DFT results

ordered LiTa<sub>0.5</sub>Nb<sub>0.5</sub>O<sub>3</sub> (R3) (+1% [0001] uniaxial strain) was studied in DFT-PBEsol, where its cell parameter a equals 5.123 Å, its cell parameter along the c axis equals 13.93 Å, its mass density equals 6.036 g/cm^3, its average nearest-neighbor distance equals 1.931 Å, its minimum distance from Nb to its nearest neighbors equals 1.897 Å and its longest Nb bond length in the first coordination shell equals 2.093 Å.

Within DFT (LDA), Y<sub>2</sub>Sc<sub>3</sub>N<sub>5</sub> (R-3m) (remark: doubtful: it includes the strain energy of another functional's geometry) is found to have an E<sub>form</sub> of -2.46 eV/atom.

GeBi<sub>2</sub>Te<sub>4</sub> (R-3m) was studied in DFT (LDA), where its m<sub>h</sub>* (harmonic average over directions) equals 0.108 m₀, its Hill-averaged shear modulus G<sub>H</sub> equals 27.41 GPa, its E<sub>Hill</sub> equals 67.24 GPa, its elastic stiffness constant C<sub>11</sub> equals 87.76 GPa and its elastic stiffness constant C<sub>12</sub> equals 19.66 GPa.

ordered Mg<sub>0.5</sub>Zn<sub>0.5</sub>Se (P6<sub>3</sub>mc) (external pressure of 8 GPa) was studied in HSE06@PBE, where its theoretical E<sub>g</sub> (direct) equals 3.266 eV.

La<sub>2</sub>CoHfO<sub>6</sub> (Fm-3m) (fixed La<sub>2</sub>CoTiO<sub>6</sub> cell) was studied in DFT-HSE06, where its highest spin moment of any atom equals 0.897 μB.

Experimentally, InGaP2 (alloy, F-43m) at ambient pressure has a highest zone-centre phonon of 372 cm⁻¹ (infrared transmission). CuPt-ordered InGaP2 (R3m) (at 4.5 GPa) was studied in RPBE+D3 (remark: without LO-TO splitting), where its highest optical phonon frequency at Γ equals 381 1/cm.

In2GaSbAs2 (Imm2) was studied in WC, where its atomic volume equals 28.8 Å³ per atom.

Measurements on GeO2 (rutile, P42/mnm) at ambient pressure find a band gap of 4.68 eV (10 K, optical absorption). Within HSE06@PBE, tetragonal GeO<sub>2</sub> (external pressure of 9 GPa) is found to have a theoretical E<sub>g</sub> (direct) of 3.917 eV.

Within r2SCAN+rVV10, In<sub>6</sub>PAs<sub>2</sub>Sb<sub>3</sub> (Cm) (ε<sub>biax</sub> = +1% in the (100) plane, all other strains zero) is found to have a theoretical band gap E<sub>g</sub> of 0.00 eV.

ordered In<sub>0.5</sub>Ga<sub>0.5</sub>Se (P-3m1) was studied in DFT-r2SCAN, where its theoretical band gap E<sub>g</sub> equals 0.80 eV.

AlBNP (P-6m2) (-0.75% (0001) biaxial strain) was studied in PBE+D3, where its total energy per atom referenced to zero strain equals 3.017 meV atom⁻¹ and its direction-averaged in-plane stress σ<sub>ip</sub> (positive for tension) equals -4.434 GPa.

Within LAK, AgCrTe<sub>2</sub> (R3m) is found to have a N(E) within ~0.2 eV of E<sub>F</sub> of 0.085 states/eV per atom, a spin polarisation near the Fermi level of 89.12 % and a highest spin moment of any atom of 3.275 μB.

Within PBE+U, Ni<sub>2</sub>SO<sub>6</sub> (P4<sub>2</sub>/mnm) is found to have an atomic volume of 9.4 Å³ per atom.

Within DFT-PBEsol, Ti<sub>3</sub>VO<sub>8</sub> (Cm) (ε<sub>biax</sub> = +2% in the (001) plane, all other strains zero) is found to have an average nearest-neighbor distance of 1.855 Å, a minimum distance from V to its nearest neighbors of 1.790 Å and a longest V bond length in the first coordination shell of 2.125 Å.

MgFeCr4O8 (Imm2) (+1.5% uniaxial strain along [100], other dimensions held) was studied in DFT-PBE (remark: doubtful), where its N(E) within ~0.4 eV of E<sub>F</sub> equals 0.213 states/eV per atom and its spin polarisation near the Fermi level equals -99.11 %.

RbNiI<sub>3</sub> (P6<sub>3</sub>/mmc) was studied in SevenNet-l3i5 (machine-learned potential), where its atomic volume equals 37.2 Å³ per atom.

Within MACE-MPA-0+D3(BJ) (machine-learned potential), ordered Hf<sub>0.25</sub>Zr<sub>0.75</sub>S<sub>2</sub> (C2/c) is found to have a lowest zone-center optical phonon frequency (negative if imaginary) of 47.63 1/cm.

Within DFT-PBE, In<sub>2</sub>CO (P3m1) is found to have an atomic volume of 17.3 Å³ per atom.

Within DFT (LDA), ordered In<sub>0.5</sub>Al<sub>0.5</sub>Sb<sub>0.25</sub>As<sub>0.75</sub> (Pm) is found to have a Hill-averaged shear modulus G<sub>H</sub> of 31.42 GPa, an E<sub>Hill</sub> of 80.69 GPa, an isotropic Poisson ratio (VRH) of 0.284, a Vickers hardness H<sub>V</sub> from an empirical formula of 4.744 GPa and a longitudinal wave velocity of the polycrystalline aggregate of 4.582 km/s.

ordered Ge<sub>0.125</sub>Si<sub>0.875</sub> (Cm) (P1 starting geometry) was studied in DFT (LDA) (remark: doubtful: it includes the strain energy of another functional's geometry), where its E<sub>form</sub> equals 0.01 eV/atom.

Within PET-MAD-S 1.6 (machine-learned potential), ordered In<sub>0.5</sub>Ga<sub>0.5</sub>P<sub>0.5</sub>As<sub>0.5</sub> (Cm) is found to have an atomic volume of 24.2 Å³ per atom.

In experiments on Li2CO3 (C2/c), the formation enthalpy is -1215.9 kJ/mol, or -2.1003 eV/atom (298 K). Li<sub>2</sub>CO<sub>3</sub> (P6<sub>3</sub>/mcm) was studied in DFT-r2SCAN, where its E<sub>form</sub> equals -2.03 eV/atom.

Within HSE06@PBE, a freestanding sheet of ordered W<sub>0.75</sub>Mo<sub>0.25</sub>S<sub>2</sub> (uniaxial ΔL/L<sub>0</sub> = -1% along the in-plane direction orthogonal to a shortest lattice vector) is found to have an E<sub>vac</sub> − E<sub>CBM</sub> of 3.49 eV.

Within PET-OMAD-S (machine-learned potential), AgIn<sub>3</sub>As<sub>2</sub>Se<sub>2</sub> (P-4m2) is found to have a Hill-averaged shear modulus G<sub>H</sub> of 19.25 GPa, an E<sub>Hill</sub> of 51.46 GPa, an elastic stiffness constant C<sub>11</sub> of 84.61 GPa, an elastic stiffness constant C<sub>12</sub> of 29.48 GPa, an elastic stiffness constant C<sub>13</sub> of 44.12 GPa and an elastic stiffness constant C<sub>33</sub> of 66.92 GPa.

Within DFT-PBEsol, ordered In<sub>0.8</sub>Al<sub>0.2</sub>N (C2/m) is found to have a cell parameter a of 10.68 Å, a b of 3.205 Å, a cell parameter along the c axis of 7.899 Å, a mass density of 7.855 g/cm^3, an average nearest-neighbor distance of 2.206 Å and a β angle of the conventional unit cell of 119.5 degrees.

Within DFT-PBE, Pt<sub>3</sub>Cd<sub>3</sub>Al<sub>2</sub> (Pmm2) (remark: doubtful: it includes the strain energy of another functional's geometry) is found to have an E<sub>form</sub> of -0.28 eV/atom.

PbBi (C2/m) (+1% strain along [100], no Poisson relaxation) was studied in DFT-PBE, where its N(E) within ~0.2 eV of E<sub>F</sub> equals 0.551 states/eV per atom, its total energy per atom referenced to zero strain equals 0.473 meV atom⁻¹ and its uniaxial stress (tension positive) equals 0.400 GPa.

Within PET-OMAD-S (machine-learned potential), ordered In<sub>0.75</sub>Ga<sub>0.25</sub>Sb<sub>0.5</sub>P<sub>0.5</sub> (Cmm2) (external pressure of 3 GPa) is found to have a lowest zone-center optical phonon frequency (negative if imaginary) of 20.50 1/cm.

Within HSE06@PBE, a freestanding sheet of As<sub>2</sub>Se<sub>3</sub> is found to have a theoretical band gap E<sub>g</sub> of 2.15 eV.

Within DFT (LDA), RuNiAl<sub>2</sub> (P4/mmm) is found to have a D(E<sub>F</sub>) of 0.339 states/eV per atom and a ⟨v<sub>F</sub>⟩ of 5.500 10⁵ m/s.

Within MACE-MPA-0 (machine-learned potential), Ti2VMn2Zn3 (Amm2) (+1% biaxial strain in the (001) plane) is found to have an atomic volume of 14.4 Å³ per atom.

Within r2SCAN+rVV10, Ge<sub>3</sub>Si<sub>11</sub> (Imm2) (external pressure of 3 GPa) is found to have a m<sub>h</sub>* (harmonic average over directions) of 0.200 m₀.